Computed values

DFT-r2SCAN run on Ta2Mo8AlNi (space group #2) finished: volume per atom = 15.6 Å³ per atom
DFT-r2SCAN run on tetragonal Zn3P2 finished: volume per atom = 18.3 Å³ per atom; vs expt.: volume 18.59 Å³/atom (diffraction)
DFT-PBEsol run on NpB6 (space group #123) finished: volume per atom = 9.5 Å³ per atom
DFT-r2SCAN run on Zr4NiGaN2 (space group P-6m2), -0.75% biaxial strain in the (0001) plane finished: volume per atom = 15.4 Å³ per atom
DFT-PBEsol run on Fe6In2SnPb3 (space group #44), at p = 6 GPa (remark: not the ground state) finished: volume per atom = 17.2 Å³ per atom
DFT-r2SCAN run on Ni2CuSn (space group #40), at p = 4 GPa finished: volume per atom = 12.7 Å³ per atom; vs expt.: Ni2CuSn (Fm-3m) at ambient pressure: volume 13.05 Å³/atom (diffraction)
DFT-PBEsol run on Ga2F3 (space group #12), at p = 8 GPa finished: volume per atom = 12.5 Å³ per atom
DFT (LDA) run on Mg2Fe3Ga (space group #166) finished: volume per atom = 13.3 Å³ per atom
DFT-HSE06 run on HfTiNbSn (space group #99), (001) plane strained biaxially by -1.6% finished: volume per atom = 19.1 Å³ per atom
MACE-MPA-0 (machine-learned potential) run on RhSn2 (space group #140) finished: volume per atom = 20.1 Å³ per atom; vs expt.: volume 19.37 Å³/atom (diffraction)
DFT-r2SCAN run on hexagonal Ni3N finished: volume per atom = 9.6 Å³ per atom
DFT-r2SCAN run on Ag2HgSiSe2Te2 (space group #6), uniaxial [001] strain of -3.6% finished: volume per atom = 28.2 Å³ per atom